Within DFT-PBEsol, CO2 [P3221] is found to have a Hill-averaged shear modulus GH of 160.4 GPa, an isotropic Young's modulus in the Voigt–Reuss–Hill (VRH) scheme of 378.2 GPa, an energy relative to the P6422 phase of -157.2 meV/atom, a polycrystalline Poisson's ratio ν (Hill average) of 0.179 and a longitudinal sound velocity vl (polycrystalline) of 10.98 km s⁻¹. Experimentally, CO2 (Pa-3) has a Poisson's ratio of 0.26 (80 K) and a longitudinal speed of sound of 2.9 km/s (80 K, sound velocity measurement by Yamashita and Kato). Experimentally, CO2 (solid, Pa-3) has a Young's modulus of 13.12 GPa (80 K).
Within revPBE, SnCdSSe [Pmm2] is found to have a me* of 0.36 m_0.